Computed values

According to PBEsol, MgCrO2 (R-3m) (remark: not the ground state) has a DOS at the Fermi level of 0.405 states/eV per atom, a mean magnitude of the group velocity on the Fermi surface of 3.059 10⁵ m/s and a spin polarization near E_F of -26.72 %.
At the PBE level, tetragonal Ba₂RuSnO₆ (P4/mmm, No. 123) (remark: not the ground state; doubtful) shows a spin polarization near E_F of -31.78 % and a highest spin magnetic moment among all atomic sites of 1.365 μB.
According to PBEsol, trigonal Sr₃Hf₂SnO₉ (P3̄m1, No. 164) (+1.6% biaxial strain in the (0001) plane, other dimensions held) has an effective mass of electrons of 0.37 m0.
According to PBEsol+U, cubic CSiO₄ (F4̄3m, No. 216) (remark: doubtful) has a hole eff. mass (directional harmonic avg.) of 1.422 m0.
At the PET-MAD-S 1.6 (machine-learned potential) level, hexagonal SrAgBi (P6₃/mmc, No. 194) (+2.25% shear strain between [11-20] and [0001]) shows a strain energy per atom of 1.045 meV per atom and a tangential stress of 0.481 GPa.
At the SevenNet-l3i5 (machine-learned potential) level, AuScSSe (R3m) (remark: doubtful: it relaxed to a cell whose proportions differ from the given one's by over 8%) shows a G_H of 6.74 GPa, a Young's modulus E in the Hill approximation of 18.74 GPa, a C11 of 66.11 GPa, a C12 of 48.64 GPa, a C13 of 8.20 GPa and a C33 of 32.06 GPa.
According to PET-OMat-S (machine-learned potential), trigonal Fe₃Co₄Ni₂Sn₃ (P3̄m1, No. 164) has a ΔH_f of -0.02 eV/atom.
At the PBE level, tetragonal SrNi₂Ge₂ (I4/mmm, No. 139) (+2% uniaxial strain along [001]) shows a cell parameter a of 4.177 Å, a cell length c of 10.55 Å, a crystal density of 6.316 g/cm3, a nearest-neighbor distance averaged over all atoms of 2.566 Å, a minimum first-shell distance around Sr of 3.312 Å and a maximum distance from Sr to its first-shell neighbors of 3.779 Å. As measured, unstrained SrNi2Ge2 (I4/mmm) has a = 4.17, c = 10.25 Å.